Computed values

Crystal & Space group & System & Theory & Result & experimental value \\
\hline
Mn$_{2}$GaSi & Pmn2$_{1}$ & spins alternating (100) planes & PBE & D$_{calc}$ 6.722 g cm⁻³; average nearest-neighbor distance 2.436 Å & - \\
MnP-type PdSi & Pnma & - & r²SCAN & D$_{calc}$ 7.549 g cm⁻³; average nearest-neighbor distance 2.437 Å; lattice parameter along the a axis 5.574 Å; unit-cell parameter b 3.465 Å; unit cell dimension c 6.128 Å; average distance from the Si site to its 8 nearest neighbors 2.577 Å & density 7.69 g/cm³, a = 5.65, b = 3.4, c = 6.15 Å (powder, X-ray diffraction, on the paper's own axes) \\
Ba$_2$Sn$_2$Se$_3$Te$_3$ & Cm, no. 8 & - & PBEsol & D$_{calc}$ 5.603 g cm⁻³; average nearest-neighbor distance 2.879 Å; lattice parameter along the a axis 16.66 Å; unit-cell parameter b 5.300 Å; unit cell dimension c 7.750 Å; angle between the a and c axes of the conventional cell 101.3 degrees & - \\
TiSi (titanium monosilicide) & F-43m & - & LDA & D$_{calc}$ 2.772 g cm⁻³; average nearest-neighbor distance 2.454 Å; lattice parameter along the a axis 5.667 Å; minimum distance from Ti to any other atom 2.454 Å & TiSi (orthorhombic, Pnma): density 4.34 g/cm³ (printed as specific gravity) \\
MoSeTe & P-6m2 & P-6m2 order with 7% unlike pairs & PBE+D3(BJ) & D$_{calc}$ 7.669 g cm⁻³; average nearest-neighbor distance 2.611 Å; lattice parameter along the a axis 3.385 Å; unit cell dimension c 26.41 Å & - \\
BaFI & F-43m & - & PBEsol & D$_{calc}$ 4.423 g cm⁻³; average nearest-neighbor distance 3.257 Å; lattice parameter along the a axis 7.521 Å; average distance from the F site to its 4 nearest neighbors 3.257 Å & BaFI (P4/nmm): density 5.45 g/cm³ (Eu-doped) \\
HfSi$_{2}$GeO$_{8}$ & Pm & - & PBEsol & D$_{calc}$ 4.329 g cm⁻³; average nearest-neighbor distance 1.722 Å; lattice parameter along the a axis 5.453 Å; unit-cell parameter b 3.645 Å; unit cell dimension c 8.402 Å; angle between the a and c axes of the conventional cell 91.38 degrees & - \\
Hg2SSe & Cm & - & PBE & D$_{calc}$ 7.356 g cm⁻³; average nearest-neighbor distance 2.630 Å; lattice parameter along the a axis 22.54 Å; unit-cell parameter b 4.338 Å; unit cell dimension c 7.095 Å; angle between the a and c axes of the conventional cell 90.00 degrees & - \\